Y24Al7RhO48 [#1] / r2SCAN meta-GGA / cell volume per atom: 13.1 Å³ per atom
Ge2SiS6 [#72] / r2SCAN meta-GGA / cell volume per atom: 24.1 Å³ per atom
In3AsS2 [#71] / r2SCANh / cell volume per atom: 22.4 Å³ per atom
HgWO4 [C2/c] / r2SCAN+rVV10 / cell volume per atom: 13.4 Å³ per atom [experimental value: volume = 13.47 Å³/atom (295 K, diffraction)]
Rb2W(O2)4 [#14] / r2SCAN+rVV10 / cell volume per atom: 15.5 Å³ per atom
Sr3FeTiO7 [#107] / r2SCAN+U / cell volume per atom: 12.7 Å³ per atom
Rh3InSnSe2 [#166] / r2SCAN meta-GGA / cell volume per atom: 18.8 Å³ per atom
V12O29 [#12] / r2SCAN+U / cell volume per atom: 11.8 Å³ per atom
Ti3Al5 [#65] / r2SCAN meta-GGA / cell volume per atom: 15.9 Å³ per atom
LiInGe2O6 pyroxene / r2SCAN meta-GGA / cell volume per atom: 12.1 Å³ per atom
LaSnO [#129] / r2SCAN meta-GGA / cell volume per atom: 24.4 Å³ per atom
Hf2GeSb3 [#115] / r2SCAN+rVV10 / cell volume per atom: 22.0 Å³ per atom
Na4WO5 [#2] / r2SCAN+rVV10 / cell volume per atom: 11.7 Å³ per atom
Ti3Br [#63], NM calculation / r2SCAN meta-GGA / cell volume per atom: 16.6 Å³ per atom
K6OTe2 [Fm-3m] / r2SCAN+rVV10 / cell volume per atom: 32.7 Å³ per atom
Li2TiTeO6 [#34] / r2SCAN meta-GGA / cell volume per atom: 10.4 Å³ per atom
Ba3Bi5 [#43] / r2SCAN meta-GGA / cell volume per atom: 39.6 Å³ per atom
CaMg6Zn2 [#123] / r2SCAN meta-GGA / cell volume per atom: 22.5 Å³ per atom
Hf24AlGe15 [#44] / r2SCAN meta-GGA / cell volume per atom: 18.8 Å³ per atom
Sr15PbIn16O40 [#1] / r2SCANh / cell volume per atom: 15.5 Å³ per atom
Ca8La8Mn7Fe8GeO48 [P1] / r2SCAN+U / cell volume per atom: 11.3 Å³ per atom
AlOF (aluminum fluoride oxide) [#62] / HSE06 hybrid DFT / cell volume per atom: 10.4 Å³ per atom
Rb2Pb4O7 [#2] / r2SCAN meta-GGA / cell volume per atom: 19.2 Å³ per atom
Sc8C3N [#166] / r2SCAN meta-GGA / cell volume per atom: 17.2 Å³ per atom
RbLaF4 [#62] / r2SCAN meta-GGA / cell volume per atom: 16.8 Å³ per atom [experimental value: volume = 16.84 Å³/atom (295 K, diffraction)]
YPaRe4 [#164] / r2SCAN meta-GGA / cell volume per atom: 18.6 Å³ per atom
ScNi4Zn [#216] / r2SCAN+rVV10 / cell volume per atom: 12.3 Å³ per atom
MnGa [#166] / r2SCAN meta-GGA / cell volume per atom: 14.6 Å³ per atom
CaCo2Si3 [#63] / r2SCAN meta-GGA / cell volume per atom: 14.2 Å³ per atom
Be8PbSn7As12P4 [#1] / r2SCANh / cell volume per atom: 21.6 Å³ per atom
Gd2W2O9 [P21/c] / r2SCAN+U / cell volume per atom: 12.4 Å³ per atom
MgRu15C64O64 [#12] / r2SCAN+rVV10 / cell volume per atom: 15.2 Å³ per atom